Calculated properties

## InBi2Se4 (R-3m)
optB88-vdW results
enthalpy of formation: -0.38 eV per atom

## SrNiPdSi (P-3m1)
SCAN results
remark: doubtful: it includes the strain energy of another functional's geometry
enthalpy of formation: -0.61 eV per atom

## MnP-type MoAs, uniaxially strained by -0.75% along [010]
HSEsol results
atomic volume: 15.5 Å³ per atom

## Mn2Ag5Ga (P2/m)
MS0 results
magnetic moment per atom: 0.00 μB/atom

## TaCoAg (Cmcm), +0.8% uniaxial strain along [010]
EAM (force field) results
E_strained − E_unstrained: 0.307 meV per atom
uniaxial stress (+ tensile, − compressive): 0.789 GPa

## ordered TiW0.5Mo0.5Cr (C2/m)
r2SCAN results
calculated band gap Eg: 0.00 eV

## Mg3Ag4Al (I4/mmm)
r2SCAN+SOC results
remark: doubtful: it includes the strain energy of another functional's geometry
enthalpy of formation: -0.19 eV per atom

## Cu3SbSe4 (I-42m), +2% uniaxial strain along [001]
AM05 results
atomic volume: 22.8 Å³ per atom
experiment: unstrained Cu3SbSe4 (I-42m): volume 22.59 Å³/atom (diffraction)

## C6H2I2N2O (P2_12_12_1)
r2SCAN+rVV10 results
remark: doubtful: the result may have an error that comes from the set-up or the analysis
electron band mass: 6.25 m_e

## TiSn2S3Se3 (R3)
rev-vdW-DF2 results
calculated band gap Eg: 0.00 eV

## La4Au3Zn (Pmm2)
LDA results
remark: doubtful: it includes the strain energy of another functional's geometry
enthalpy of formation: -0.64 eV per atom

## Sr2SnO4 (Cmce)
r2SCAN results
atomic volume: 14.9 Å³ per atom